Simulation summary

crystal	symmetry	system	theory	result	experiment
Cs<sub>2</sub>PbF<sub>6</sub>	Fm-3m	-	r2SCAN	atomic volume 21.9 Å³/atom	-
ThAu<sub>2</sub>Al<sub>2</sub>	I4/mmm	-	r2SCAN	ΔH<sub>f</sub> -0.75 eV atom⁻¹	-
ZrCuSiP	P4/nmm	-	r2SCAN	ħω_p (r²SCAN) 3.28 eV; r2SCAN square-wire resistivity ρ (w = 8 nm, T = 300 K) 49.0 uOhm cm; r2SCAN electron-phonon resistivity at 77 K in the Ziman approximation 1.21 uOhm cm; r2SCAN relative temperature coefficient of the electron-phonon resistivity, d(ln ρ)/dT, at room temperature 0.418 % per K; τ<sub>Drude</sub> (300 K, r2SCAN) 28.8 fs; electrical resistivity anisotropy ratio (max/min) 2.81	-
BaZnF<sub>4</sub>	I4<sub>1</sub>/a	-	DD-r2SCANH with spin-orbit coupling	theoretical E<sub>g</sub> 10.86 eV	-
Mg<sub>2</sub>OF<sub>2</sub>	P-3m1	-	r2SCAN	ΔH<sub>f</sub> -3.41 eV atom⁻¹	-
ScBe<sub>2</sub>H	P-6m2	-	phonons alone in r2SCAN, at 300 K	electron λ<sub>mfp</sub> (300 K, r2SCAN) 6.1 nm	-
LiBiS<sub>2</sub>	P-3m1	-	evGW0 from r2SCAN	E<sub>g</sub>^dir (evGW₀) 2.18 eV	-
CsCdP	P-6m2	-	r2SCAN, harmonic	r2SCAN wavenumber of the lowest Γ-point optical phonon (negative when imaginary) 60 cm-1; highest q = 0 phonon frequency from the analytic part of the r2SCAN dynamical matrix 263 cm-1; r2SCAN frequency of the softest cell-doubling mode (imaginary shown as negative) 41 cm-1; frequency of the most unstable phonon mode from r2SCAN (negative, or 0 if all modes are stable) 0 cm-1; maximum phonon frequency (r2SCAN) 316 cm-1; r²SCAN mean phonon frequency 122 cm-1	-
A-La<sub>2</sub>O<sub>3</sub>	-	-	r2SCAN	bulk elastic modulus 122 GPa	bulk modulus = 113 GPa (powder, high-pressure equation of state)
ZrNiGe half-Heusler	-	-	HSE06	ΔH<sub>f</sub> -0.90 eV atom⁻¹	-
CaIn3	Pm-3m	-	r2SCAN	resistivity ρ at 300 K 11.7 uOhm cm	-
YPaIr<sub>2</sub>Ge<sub>4</sub>	Immm	-	r2SCAN	ΔH<sub>f</sub> -0.80 eV atom⁻¹	-
RbInMo<sub>2</sub>O<sub>8</sub>	P-3	-	r2SCAN	ρ 3.88 g/cm³; E<sub>hull</sub> (compound itself excluded from the hull) 7 meV per atom; cohesion energy 5.23 eV atom⁻¹	-
dolomite-type MgSn(BO<sub>3</sub>)<sub>2</sub>	-	-	r2SCAN, of the electrons alone, at long wavelengths	birefringence 0.122; refractive index (RI) 1.782	-
LaAcO<sub>3</sub>	P3m1	-	HSE06	ΔH<sub>f</sub> -3.45 eV atom⁻¹	-
chalcopyrite CdGeAs2	I-42d	-	r2SCAN	atomic volume 25.3 Å³/atom	-
ScAgSb<sub>2</sub>	P4/nmm	-	PBEsol	ΔH<sub>f</sub> -0.51 eV atom⁻¹	-
K<sub>2</sub>NbSbO<sub>6</sub>	Fm-3m	-	PBEsol, of the electrons alone, at long wavelengths	refractive index (RI) 2.216; birefringence 0.000	-
ThNBr	P4/nmm	-	r2SCAN	ΔH<sub>f</sub> -2.24 eV atom⁻¹	-
LiGeBr<sub>3</sub>	R-3	-	PBEsol	ΔH<sub>f</sub> -0.93 eV atom⁻¹	-
CsBa<sub>3</sub>Ge<sub>4</sub>	Pmm2	-	r2SCAN	magnetic moment 0.04 μB per atom	-
MgGa<sub>2</sub>S<sub>4</sub>	R-3m	-	r2SCAN+rVV10	atomic volume 20.6 Å³/atom	MgGa2S4 (C2/c): volume = 20.81 Å³/atom (diffraction)
Mn<sub>2</sub>RhH	I-4m2	-	r2SCAN	theoretical E<sub>g</sub> 0.00 eV	-
SbPSO<sub>7</sub>	P1	element: Sb	r2SCAN, calibrated	¹²¹Sb Mössbauer isomer shift -8.36 mm/s	-